| crystal | symmetry | system | observed | method | remark | result |
|---|---|---|---|---|---|---|
| Ba2HfPbO6 | P4/mmm | -1.2% uniaxial strain along [001] | - | r²SCAN | - | mean transverse strain 0.269 % |
| WReS₄ | P6̄m2, #187 | with the lattice vectors of TiReS₄ | - | r²SCAN | - | density of states within about 0.2 eV of the Fermi level 0.454 states/eV per atom |
| CsPbFBr₂ | P4/mmm, #123 | under uniaxial strain of -2.25% in the [110] direction | - | PBE0@PBE | - | calculated band gap 2.9 eV |
| SrCaHg₄Bi₄ | P2/m, #10 | - | - | PBEsol | doubtful | density of states within about 0.2 eV of the Fermi level 0.359 states/eV per atom |
| half-Heusler LuPtBi | F-43m | - | a = 6.586 Å (295 K, powder X-ray diffraction refinement) | PBEsol | - | lattice constant a 6.581 Å; density 13.49 g/cm³; mean distance to the nearest neighbour 2.850 Å |
| In₄P₂BiSb | Cm, #8 | - | - | r²SCAN | - | mean distance from the Bi site to its 4 nearest neighbours 2.846 Å |
| cesium silver indium chloride double perovskite | Fm3̄m, #225 | at 1 GPa | - | PBE0@PBE | - | calculated smallest direct gap 3.099 eV |
| MoIrSi | F4̄3m, #216 | - | - | LDA | - | volume 16 Å³ per atom |
| Co2FeMg | Fm-3m | - | - | EAM (force field) | without LO-TO splitting | highest zone-center phonon frequency 395 cm⁻¹ |
| NaLaSn2O6 | Pmm2 | - | - | PBE+D3(BJ) | doubtful: it includes the strain energy of another functional's geometry | formation energy -2.2 eV per atom |
| Sb₃AsSe₃ | R3m, #160 | - | - | r²SCAN | - | lowest optical phonon at the zone centre (negative if imaginary) 34.13 cm⁻¹ |
| Co₆Pd | C2/m, #12 | -3% isotropic strain within the (100) plane | - | MEAM (force field) | - | volume 11 Å³ per atom |
| CuPt-ordered InGaSb₂ | R3m, #160 | -0.75% isotropic strain within the (0001) plane | - | PET-OMat-S (machine-learned potential) | without LO-TO splitting | highest zone-center phonon frequency 195 cm⁻¹ |
| rock-salt magnesium selenide | - | - | - | r²SCAN | - | shear modulus (Hill average) 47.07 GPa; Young's modulus (Hill average) 114.5 GPa; energy relative to the wurtzite structure 14.73 meV/atom; Poisson's ratio (Hill average) 0.216; longitudinal speed of sound in a polycrystal 5.558 km/s |
| TiWRu₂ | P4/mmm, #123 | - | - | PBE | - | formation energy -0.3 eV per atom |
| ZnZr₂ | I4/mmm, #139 | - | - | LDA | - | density of states within about 0.2 eV of the Fermi level 1.140 states/eV per atom; mean Fermi velocity 3.018 10⁵ m/s |
| Sn2Si5C2Ge5 | R3m | -1% uniaxial strain along [0001] | - | PBE | - | density of states within about 0.4 eV of the Fermi level 0.115 states/eV per atom; energy relative to the unstrained cell 1.125 meV/atom; uniaxial stress, positive in tension -1.706 GPa |
| LuMgAlC₂ | P4̄m2, #115 | - | - | optB88-vdW | - | hole mass (harmonic mean over directions) 0.697 m_e |
| CdMg₃S₄ | P3m1, #156 | - | - | WC | - | calculated band gap 2.0 eV |
| Ga₅AlN₆ | P3m1, #156 | - | - | PBEsol+D3(BJ) | - | hole mass (harmonic mean over directions) 0.514 m_e |
| Ga₂AlInAsBi₃ | Cm, #8 | - | - | MACE-MPA-0 (machine-learned potential) | - | shear modulus (Hill average) 14.97 GPa; Young's modulus (Hill average) 39.99 GPa |
| C15 NbCo₂ | - | -1% isotropic strain within the (001) plane | unstrained NbCo2 (Fd-3m): volume = 12.95 Å³/atom (diffraction) | PBE | - | volume 13 Å³ per atom |
| Pb4Cd4S7Se | Cm | - | - | PBE0@PBE | - | calculated band gap 2.6 eV |
| gallium nitride (GaN) | P6₃/mmc, #194 | - | GaN (zincblende, wurtzite): density = 6.1 g/cm³ (300 K) | rev-vdW-DF2 | - | density 4.396 g/cm³; mean distance to the nearest neighbour 1.849 Å; lattice constant a 3.203 Å; lattice constant c 7.118 Å; mean distance from the Ga site to its 3 nearest neighbours 1.849 Å |
| W₃MoO₁₂ | Cm, #8 | - | - | r²SCAN | - | shortest distance from O to its first shell of neighbours 1.727 Å; longest distance from O to its first shell of neighbours 2.004 Å |
| BaLaAg10 | Pmmm | - | - | PET-MAD-S 1.6 (machine-learned potential) | - | shear modulus (Hill average) 15.31 GPa; Young's modulus (Hill average) 42.39 GPa |
| Al₃As₂Sb | Imm2, #44 | -1% isotropic strain within the (001) plane | - | r²SCAN+D3(BJ) | - | volume 24 Å³ per atom |
| Mg₄STe₃ | P4̄m2, #115 | +1.5% isotropic strain within the (001) plane | - | r²SCAN | - | energy relative to the unstrained cell 1.572 meV/atom; mean in-plane stress, positive in tension 0.549 GPa |
| MnS | P63/mmc | on the lattice of MnSe | - | PBEsol | - | net magnetic moment 0.0 μB per atom |
| Cs₂Pt₃S₂Se₂ | Fmm2, #42 | - | - | HSE06@PBE | - | calculated band gap 2.4 eV |
| ScInGa₂O₆ | R3, #146 | -1.5% isotropic strain within the (0001) plane | - | PBE | doubtful | hole mass (harmonic mean over directions) 2.109 m_e |
| LiGa | Fd-3m | - | - | PBEsol | - | calculated band gap 0.0 eV |